## cubic PtAg3 in Pm-3m, cubic, P = 8 GPa
PBEsol results
remark: without LO-TO splitting
highest zone-center phonon: 211 cm⁻¹

## orthorhombic NbHfTaC3 in Imm2, orthorhombic
PET-OMAD-S (machine-learned potential) results
formation energy: -0.81 eV per atom

## orthorhombic Pb4SnS3TeSe in Imm2, orthorhombic
TASK results
remark: doubtful: the cells may differ in a second way, such as a distortion that only some of them made, so their differences needn't come from the stated change
hole mass (harmonic mean over directions): 0.170 m_e

## Z phase (TaCrN)
HSE06 results
volume: 10.9 Å³ per atom

## inverse Heusler Mn2RuSn, under biaxial strain of -0.5% in the (111) plane
PBEsol results
remark: doubtful
lowest optical phonon at the zone centre (negative if imaginary): 204.4 cm⁻¹

## orthorhombic Ca2ZnSSe2 in Cmc2_1, orthorhombic
r²SCAN results
volume: 27.6 Å³ per atom

## rhombohedral Sr2RuGa in R3m, rhombohedral, under biaxial strain of -0.75% in the (0001) plane
PBEsol results
theoretical band gap: 0.00 eV

## rhombohedral CsBiS2 in R-3m, rhombohedral
PBEsol results
electron effective mass: 0.23 electron masses

## monoclinic Ca2HfVN4 in P2/m, monoclinic, constrained to the Ca2HfTaN4 lattice
BEEF-vdW results
remark: doubtful: the cells may be in different spin or electronic states, so their differences needn't come from the stated change
density of states within about 0.2 eV of the Fermi level: 0.391 states/eV per atom

## rhombohedral Zr2VGa3 in R-3m, rhombohedral
PBEsol+DMFT results
largest lasting moment of a d shell in the paramagnet: 0.872 μB
largest instantaneous moment of a d shell: 2.096 μB
mass enhancement of the quasiparticles: 1.514

## cubic CaLaAuGa in F-43m, cubic
PBEsol results
formation energy: -0.64 eV per atom

## In4As2PSb in I-4
PET-MAD-S 1.6 (machine-learned potential) results
lowest optical phonon at the zone centre (negative if imaginary): 52.77 cm⁻¹

## orthorhombic Mg2Rh3In in Cmmm, orthorhombic
HSE06 results
remark: without LO-TO splitting
highest zone-center phonon: 309 cm⁻¹

## rhombohedral SrZrO3 in R-3, rhombohedral
r²SCAN+D3(BJ) results
static dielectric constant: 13.2
experiment: SrZrO3 (perovskite, Pnma): static permittivity = 30 (ceramic)

## D019 Ni3In, +4.5% (11-20) biaxial strain, out-of-plane dimension fixed
HISS results
density of states within about 0.2 eV of the Fermi level: 0.320 states/eV per atom
spin polarisation near the Fermi level: -15.30 %
largest spin moment on one atom: 0.943 μB

## MgZnSe2 in Pmma
r²SCAN results
hole mass (harmonic mean over directions): 0.361 m_e

## Mg2ScWO6 in R3
PET-OMAD-S (machine-learned potential) results
elastic constant C44: 88.34 GPa
Poisson's ratio (Hill average): 0.290
longitudinal speed of sound in a polycrystal: 6.905 km/s
transverse speed of sound in a polycrystal: 3.755 km/s
elastic Debye temperature: 563.4 K

## monoclinic Y3Ga5O4 in C2, monoclinic
PBEsol results
remark: without LO-TO splitting
highest zone-center phonon: 631 cm⁻¹

## hexagonal MgSc2N in P6_3/mmc, hexagonal
PET-OMat-S (machine-learned potential) results
lowest optical phonon at the zone centre (negative if imaginary): 38.04 cm⁻¹

## Sc3ZnGa2 in P4/mmm
MS2 results
remark: doubtful: it includes the strain energy of another functional's geometry
formation energy: -0.57 eV per atom

## cubic ScTiRuFe in F-43m, cubic
r²SCAN results
remark: doubtful
density: 6.970 g/cm³
mean distance to the nearest neighbour: 2.683 Å
lattice constant a: 6.197 Å
mean distance from the Ti site to its 8 nearest neighbours: 2.683 Å

## rhombohedral KOsF6 in R-3, rhombohedral
HSE06 results
volume: 16.2 Å³ per atom
experiment: volume = 15.14 Å³/atom (diffraction)

## orthorhombic NbAu in Cmme, orthorhombic
PET-MAD-S 1.6 (machine-learned potential) results
bulk modulus: 138 GPa

## orthorhombic ScRhCuAu in Pmmm, orthorhombic
PET-MAD-S 1.6 (machine-learned potential) results
remark: without LO-TO splitting
highest zone-center phonon: 239 cm⁻¹